r2SCAN gives Sr₂ScAlO₆ (space group Fm3̄m) a volume of 12.2 Å³ per atom.

HISS gives MnAl (space group Pm3̄m) a volume of 15.2 Å³ per atom.

HSE03 predicts that TiAs (space group P63/mmc) has a volume of 17.0 Å³ per atom.

PBEsol predicts that Ca2PdZn3 (space group R-3m) has a volume of 18.7 Å³ per atom.

LDA gives Cu₂ZnI₄ (space group P4̄2m) a volume of 28.5 Å³ per atom.

LDA gives Cs₂AlVTe₄ (space group C2) a volume of 37.1 Å³ per atom.

HISS gives SrAgSi3 (space group Fmm2) a volume of 19.6 Å³ per atom.

r2SCAN predicts that In₅GaP₅As (space group P3m1) has a volume of 25.3 Å³ per atom.

HSE06 predicts that In₂NP (space group R3m) has a volume of 20.2 Å³ per atom.

optPBE-vdW gives Ga₂AlP₂As (space group P3̄m1) a volume of 18.1 Å³ per atom.

optB86b-vdW predicts that GeTe (space group P3m1) has a volume of 30.3 Å³ per atom. As measured, GeTe (Fm-3m) has a volume of 26.81 Å³/atom (diffraction).

r2SCAN gives Sc₆AlN₇ (space group Immm) a volume of 11.0 Å³ per atom.

HSE06+D3(BJ) predicts that trigonal Se has a volume of 25.1 Å³ per atom. As measured, it has a volume of 26.10 Å³/atom (diffraction).

BEEF-vdW predicts that ZrSc₃Mo₆Cr₂ (space group R3m) has a volume of 17.5 Å³ per atom.

HSEsol gives Ga₇AlN₅As₃ (space group P3m1) (under biaxial strain of -3% in the (0001) plane) a volume of 14.0 Å³ per atom.

r2SCAN gives BaMgAg₂Al (space group Imm2) (remark: doubtful: it relaxed to a cell whose proportions differ from the given one's by over 8%) a volume of 25.4 Å³ per atom.

PBEsol predicts that ZnPbP2 (space group I-42d) (+2% biaxial strain in the (001) plane) has a volume of 23.9 Å³ per atom.

LDA predicts that PbSi₄C₅ (space group P3m1) has a volume of 11.6 Å³ per atom.

r2SCAN gives BaSrCa2P2O (space group I4mm) a volume of 24.7 Å³ per atom.

HSE06 predicts that Pt₂CuAl₃ (space group P4/mmm) has a volume of 14.1 Å³ per atom.

SCAN+rVV10 predicts that RbLiGeF₆ (space group P312) has a volume of 14.9 Å³ per atom.

PBEsol gives In₂CCl₂ (space group P3̄m1) a volume of 20.4 Å³ per atom.

SevenNet-0 (machine-learned potential) predicts that SrAl₂O₄ (space group Pnma) has a volume of 10.5 Å³ per atom. When SrAl2O4 (P21) is measured, the volume is 13.71 Å³/atom (diffraction).

vdW-DF3-opt2 gives NaZnAs (space group P6̄m2) a volume of 22.4 Å³ per atom.

PBEsol predicts that SrBiAsO₆ (space group P312) has a volume of 14.2 Å³ per atom.

AM05 gives ordered Ta₂.₅Nb₀.₅Si (space group P4̄m2) a volume of 16.2 Å³ per atom.

PBEsol predicts that La3ZnAl3Si2 (space group P-62m) has a volume of 21.7 Å³ per atom.

HSE06 predicts that SnO2 (space group I4/m) has a volume of 15.0 Å³ per atom. In experiments on SnO2 (P42/mnm), the volume is 11.92 Å³/atom (diffraction).

PBEsol predicts that Sr5CaAg4Zn2 (space group C2/m) has a volume of 27.5 Å³ per atom.

PET-OMAD-S (machine-learned potential) gives In₂AlN₃ (space group Cmc2₁) a volume of 13.6 Å³ per atom.

optB88-vdW predicts that antiperovskite Ni₃ZnC (under biaxial strain of +0.8% in the (001) plane) has a volume of 10.9 Å³ per atom.

PET-OMAD-S+D3(BJ) (machine-learned potential) gives Au2ZnSiS4 (space group Pmn21) (-2.4% biaxial strain in the (001) plane) a volume of 18.7 Å³ per atom.